Q: What does PBE give for a (100)-oriented RuWO4 surface (Cmmm) (13.5 Å film)?
A: The work function is 5.57 eV.

Task: estimate the PBEsol result for CoB (Pnma).
Answer: a-axis lattice constant 5.078 angstrom, unit cell dimension b 3.050 angstrom and lattice constant c 3.884 angstrom
When it is measured, a = 5.247, b = 3.045, c = 3.954 Å (Guinier powder XRD, on the paper's own axes).

Q: What does PBE give for a neutral vacancy on the mercury sublattice (VHg) in ZnHg2Te3 (C2) (under -2% of biaxial strain in the (100) plane (on the ordered crystal's own axes), 24-atom cell, from the pure elements) (remark: doubtful: it includes the strain energy of another functional's geometry)?
A: The E_form is 0.79 eV.

Task: estimate the PBE result for the (11-20) surface of 2H-CuInO2 (P63/mmc) (8.2 Å film) (remark: doubtful: it includes the strain energy of another functional's geometry).
Answer: γ_surf 1.00 J m⁻²

Task: estimate the EAM (force field) result for a (10-10)-oriented L11 CuNi surface (5.7 Å film).
Answer: γ_surf 1.82 J m⁻²

Task: estimate the PBE+D3(BJ) result for a (11-20)-oriented RbO3Cl surface (R3m) (12.1 Å film) (remark: doubtful: it includes the strain energy of another functional's geometry).
Answer: γ_surf 0.21 J m⁻²

Q: What does rev-vdW-DF2 give for a freestanding sheet of 1T-PtSe2 (P-3m1) (1 layer)?
A: The electron affinity (EA) is 4.33 eV.

Q: What does PBE give for RuNiSi4 (C2/m)?
A: The near-Fermi-level density of states (DOS, window half-width ≈ 0.4 eV) is 0.274 states/eV per atom.

Task: estimate the PBE+D3 result for a freestanding sheet of Ge2CO2 (I-4m2) (1 layer).
Answer: reciprocal of the direction-averaged inverse hole effective mass 0.708 mₑ

Task: estimate the HSE06@PBE result for a (010)-oriented ordered Mg0.6Zn0.4O surface (Immm) (4.2 Å film).
Answer: calculated band-gap energy 4.04 eV

Q: What does r2SCAN give for CrMgK2F6 (I4/mmm)?
A: The largest local spin magnetic moment μ_spin is 3.703 μB.

Task: estimate the PBE result for Sr2H3NSe6 (P-62m).
Answer: mean atomic volume 22.4 Å^3/atom